First-principles data

Sc2InN3 (P-3m1) by GGA-PBEsol => relative permittivity εr (electronic contribution, averaged over directions) 9.667
K2PdC2 (P-3m1), on the lattice of Rb2PdC2 by GGA-PBEsol (remark: doubtful) => relative permittivity εr (electronic contribution, averaged over directions) 5.602, long-wavelength refractive index n∞ averaged over polarisation directions 2.367
CdSc2S4 (Fd-3m) by GGA-PBEsol (remark: doubtful) => relative permittivity εr (electronic contribution, averaged over directions) 7.657, long-wavelength refractive index n∞ averaged over polarisation directions 2.767
KAgSiF6 (F-43m) by GGA-PBEsol => relative permittivity εr (electronic contribution, averaged over directions) 2.053, long-wavelength refractive index n∞ averaged over polarisation directions 1.433, ne − no 0.000
zinc-blende AgI, +1.5% (001) biaxial strain by PBE+D4 => relative permittivity εr (electronic contribution, averaged over directions) 5.069, long-wavelength refractive index n∞ averaged over polarisation directions 2.252 [experimental value: unstrained AgI (sphalerite, F-43m): refractive index = 2.22 (at 589 nm); unstrained AgI (zincblende, F-43m): electronic permittivity = 4.9]
K2BaGeO4 (C2), fixed K2PbGeO4 cell by GGA-PBEsol => relative permittivity εr (electronic contribution, averaged over directions) 3.173, long-wavelength refractive index n∞ averaged over polarisation directions 1.781
InGa2Al3N6 (P3m1) by GGA-PBE (remark: doubtful) => relative permittivity εr (electronic contribution, averaged over directions) 5.600, long-wavelength refractive index n∞ averaged over polarisation directions 2.366
HfSe2 (P21/c), +1% (100) biaxial strain by GGA-PBE (remark: doubtful) => relative permittivity εr (electronic contribution, averaged over directions) 13.26, long-wavelength refractive index n∞ averaged over polarisation directions 3.642 [experimental value: unstrained HfSe2 (P-3m1): electronic permittivity = 7.25 (in the basal plane, FTIR micro-reflectance), refractive index = 2.84]
AgTlI2 (I4/mcm) by GGA-PBEsol (remark: doubtful) => relative permittivity εr (electronic contribution, averaged over directions) 7.250, long-wavelength refractive index n∞ averaged over polarisation directions 2.693
As2Te2ClI (P3m1) by PBE+D3(BJ) (remark: doubtful) => relative permittivity εr (electronic contribution, averaged over directions) 15.28, long-wavelength refractive index n∞ averaged over polarisation directions 3.909
CdCaF4 (Cmmm) by GGA-PBEsol => relative permittivity εr (electronic contribution, averaged over directions) 2.333
O1-NiO2 (P-3m1) by PBE+D3(BJ) (remark: doubtful) => relative permittivity εr (electronic contribution, averaged over directions) 13.00